1. cubic diberyllium carbide (Be2C) (Fm-3m), (001)-plane biaxial strain: -3%: PBEsol calculated E_g (direct) 3.951 eV
2. α-germanium(II) telluride (R3m): PBEsol elastic stiffness c33 56.78 GPa, elastic stiffness c44 41.49 GPa, Poisson's ratio (Hill) 0.198, speed of sound (longitudinal, polycrystalline) 3.739 km s⁻¹, v_t (polycrystal) 2.295 km s⁻¹, θ_D from elastic constants 254.1 K [experiment: Poisson's ratio 0.25 (rhombohedral, ceramic, 300 K, derived from ultrasonic sound velocities), longitudinal speed of sound 3.3 km/s (polycrystal, resonant ultrasound spectroscopy), transverse speed of sound 1.74 km/s (polycrystal, 300 K, resonant ultrasound), Debye temperature 205 K (trigonal, distorted NaCl, calorimetric, three-dimensional Debye fit, 50 K to room temperature)]
3. CrB-type molybdenum monoboride: PBEsol average DOS within approximately ±0.2 eV of the Fermi level 0.445 states/eV per atom, mean Fermi speed 5.863 10⁵ m/s, ħω_p (directional average) 6.855 eV, orientationally averaged ρλ figure of merit 7.063 10⁻¹⁶ Ω m²
4. MAX-phase Ti2AlN: BLYP average DOS within approximately ±0.2 eV of the Fermi level 0.502 states/eV per atom